Computed values

- GeSe [R-3m, no. 166], 2D sheet, 4-layer: r2SCAN+rVV10 E_vac − E_CBM 4.04 eV [measured: GeSe (Pnma): electron affinity 4.27 eV (ionisation energy less the band gap)]
- TiNb2Mo [Fm-3m], (110) surface, 11.3 Å film: DFT (r2SCAN) surface formation energy 2.26 J/m^2
- VPd2NiGe2 [P-4m2, no. 115], neutral antisite Pd on the vanadium sublattice, supercell size: 24 atoms: hybrid DFT (HSE06) D(E) averaged from about 0.4 eV below to about 0.4 eV above EF 0.280 states/eV per atom, spin polarisation in the vicinity of the Fermi level -28.37 %, net spin magnetic moment per cell 10.67 μ_B, largest atomic spin magnetic moment 2.334 μ_B
- PtNiSb4 (110) [P2/m, no. 10], slab thickness = 12.6 Å: DFT (r2SCAN) work function Φ 4.75 eV
- scheelite-type CaMoO4 [I41/a], Pd substituting for Mo, 1 in 4: hybrid DFT (HSE06) (remark: doubtful: it includes the strain energy of another functional's geometry) substitution energy E_sub 12.00 eV
- YScSe2 [P-3m1, no. 164]: hybrid DFT (HSE06) D(E) averaged from about 0.2 eV below to about 0.2 eV above EF 0.465 states/eV per atom, ⟨vF⟩ 4.895 10⁵ m/s
- Hf4S4SeTe3 [P3m1, no. 156], P-on-S substitution (site 2 of 4), 1 out of 12: mBEEF (remark: doubtful: it includes the strain energy of another functional's geometry) substitution energy E_sub 2.59 eV
- vacancy-ordered double perovskite K2TiCl6, Ba-on-K substitution, 1 out of 8: HSE12s calculated largest energy gap near the Fermi level 1.951 eV, net spin magnetic moment per cell 1 μ_B, largest atomic spin magnetic moment 0.225 μ_B
- Mo6IrPt [Pm-3], Cu substituting for Ir, 1 in 4: DFT (PBEsol) substitution energy E_sub 0.70 eV
- MnGa [R-3m, no. 166], Pb-on-Ga substitution (site 2 of 3), 1 out of 13: DFT (r2SCAN) a-axis lattice constant 12.86 Å, c lattice constant 8.033 Å, average of the 13 shortest interatomic distances from the doping site 2.956 Å, atomic volume change ΔΩ/Ω0 3.980 %
- Hg2Mg4SSe5 [Cm]: DFT (r2SCAN) formation energy per atom -1.05 eV per atom
- Ca3PdCu (010) [P21/m, no. 11], slab thickness = 8.3 Å: optB88-vdW surface formation energy 0.97 J/m^2
- RuNi2Al3 [P-3m1, no. 164], Si-on-Al substitution (next to 6 Ni and 2 Ru), 1 out of 18: r2SCAN+rVV10 D(E) averaged from about 0.4 eV below to about 0.4 eV above EF 0.489 states/eV per atom
- Ba9In4 (101) [I4/m, no. 87], slab thickness = 16.2 Å: HISS D(E) averaged from about 0.2 eV below to about 0.2 eV above EF 0.879 states/eV per atom
- Sc3NiZn2 (110) [P4/mmm, no. 123], slab thickness = 4.6 Å: HISS calculated bandgap energy 0.00 eV
- Ti4GaGeN2 [P-6m2, no. 187]: DFT (LDA) (remark: doubtful: it includes the strain energy of another functional's geometry) formation energy per atom -1.51 eV per atom
- InAlSbAs (11-20) [P3m1, no. 156], slab thickness = 17.3 Å: DFT (r2SCAN) IP 5.05 eV
- PdCu2Al (110) [F-43m, no. 216], slab thickness = 4.2 Å: DFT (r2SCAN) work function Φ 4.80 eV
- diamond cubic Si [Fd-3m], (311) surface, 9.8 Å film, hydrogen-capped: DFT (PBEsol) excess energy per unit surface area vs. the bulk and free H2 molecules 0.383 J/m^2
- In5Al3P7As [R3m, no. 160], neutral vacant In site (site 2 of 5), supercell size: 64 atoms: Hartree-Fock (remark: doubtful: the moment doesn't fit the electron count, so bands are partly filled on this k-mesh) net spin magnetic moment per cell 2 μ_B, largest atomic spin magnetic moment 0.582 μ_B
- FrICl2 (10-10) [R-3m, no. 166], slab thickness = 10.9 Å: LAK (remark: doubtful: it includes the strain energy of another functional's geometry) surface formation energy 0.17 J/m^2
- BiInO3 (001) [Pnma, no. 62], slab thickness = 8.4 Å: MACE-MPA-0 (machine-learned potential) surface formation energy 0.74 J/m^2
- GdSn2 [Cmcm], (010) surface, 8.1 Å film: DFT (r2SCAN) D(E) averaged from about 0.2 eV below to about 0.2 eV above EF 0.569 states/eV per atom, spin polarisation in the vicinity of the Fermi level -24.76 %, largest atomic spin magnetic moment 6.871 μ_B
- Na3InP2O8 [C2/m, no. 12], neutral vacant Na site (6-fold site), 42-atom cell, chemical potentials of the pure elements: DFT (PBEsol) formation energy E_f 4.65 eV
- In6AlP6As [R3m, no. 160], Sn-on-In substitution (site 1 of 6), 1 out of 18: hybrid DFT (HSE06) calculated largest energy gap near the Fermi level 0.802 eV, calculated HOMO-LUMO energy gap ΔEHL 0.000 eV
- Rh4BiP3S4 [R3, no. 146]: hybrid DFT (HSE06) mass per unit volume 7.279 g/cm3, mean NN distance 2.259 Å, a-axis lattice constant 8.257 Å, c lattice constant 9.758 Å, mean separation ⟨d⟩ between bismuth and its 4 closest neighbors 2.524 Å, mean separation ⟨d⟩ between phosphorus and its 4 closest neighbors 2.324 Å
- K2CdAsH [P21/m], In substituting for Cd, 1 in 8: DFT (LDA) (remark: doubtful: it includes the strain energy of another functional's geometry) substitution energy E_sub 0.74 eV
- Ca3Ag7Zn2 [R-3m, no. 166]: DFT (PBEsol) lowest zone-center optical phonon frequency (negative if imaginary) 49.83 1/cm
- WMnNi2 (100) [I4/mmm, no. 139], slab thickness = 7.1 Å: DFT (r2SCAN) net magnetization 0.67 μ_B/atom
- Al6As5Sb [P-4m2, no. 115], Te-on-As substitution (site 3 of 3), 1 out of 20: DFT (LDA) (remark: doubtful: it includes the strain energy of another functional's geometry) substitution energy E_sub 1.12 eV
- AgP2F12 [P-1, no. 2], 2D sheet, 2-layer: DFT (r2SCAN) calculated bandgap energy 0.00 eV
- ZnSe [R3m], (11-20) surface, 9.9 Å film: DFT (LDA) E_vac − E_CBM 4.24 eV [measured: ZnSe (F-43m): electron affinity 4.09 eV (300 K)]